Calculated properties

hexagonal KCuSe [P63/mmc], (11-20)-oriented surface, 8.2 Å slab by HSE => computed band gap 2.4 eV
tetragonal MgFe4Sn6 [I-42m], (100)-oriented surface, 9.8 Å slab by HSE => computed band gap 0.0 eV
monoclinic Ba2HfZrSn4O14 [C2] by DD-RSH-CAM => computed band gap 5.5 eV
YRuO3 [Pnma], (001) surface, 5.1 Å film by r²SCAN => computed band gap 0.5 eV [experiment: bulk YRuO3 (Pnma): band gap = 0.07 eV (temperature dependence of resistivity)]
rhombohedral IrRh2Pt [R-3m] by HSE12s => computed band gap 0.0 eV
HfTiZnGa [I-4m2], (100) surface, 6.2 Å film by HSE => computed band gap 0.0 eV
orthorhombic SrAg5Se4 [Immm], (100)-oriented surface, 6.3 Å slab by HSE => computed band gap 0.0 eV
cubic Ti2WAl [Fm-3m], (110)-oriented surface, 4.5 Å slab by HSE => computed band gap 0.0 eV
Ca4Co4B3C [I4mm] by OFR2 => computed band gap 0.0 eV
cubic K2NaRhF6 [Fm-3m], (110)-oriented surface, 8.9 Å slab by HISS => computed band gap 5.4 eV
tetragonal CoPdP [P4/nmm] by HSE => computed band gap 0.0 eV
monoclinic Rh4Co [C2/m], (100)-oriented surface, 11.4 Å slab by r²SCAN => computed band gap 0.0 eV